Computed values

formula & symmetry & functional & volume per atom [Å³ per atom] & lab value \\
\hline
SrMg₂O₃ & Cmcm & r²SCAN & 12.7 & - \\
ScSiSe & P-3m1 & r2SCAN+rVV10 & 22.3 & - \\
CuIrO₃ & P-1 & r²SCAN & 10.8 & - \\
Ba₈Mn₃Os₄WO₂₄ & Pm-3m & r2SCAN+U & 13.5 & - \\
InGaSe & P-3m1 & r2SCAN+rVV10 & 25.2 & - \\
NiTiMoO6 & P-421m & r2SCAN+U & 10.6 & - \\
germanium carbide (GeC) & Immm & r2SCAN+rVV10 & 16.1 & - \\
Mg₃Al₃N₅ & P2₁/c & HSE06 & 11.2 & - \\
Sr2Fe3RuSi4 & P4/nmm & r²SCAN & 18.0 & - \\
Cs4Ag2VPS8 & C2 & HSE06 & 32.5 & - \\
Y₂ZnRuO₆ & Ibca & r²SCAN & 12.8 & - \\
brookite titanium dioxide & - & r²SCAN & 10.7 & volume = 10.72 Å³/atom (diffraction) \\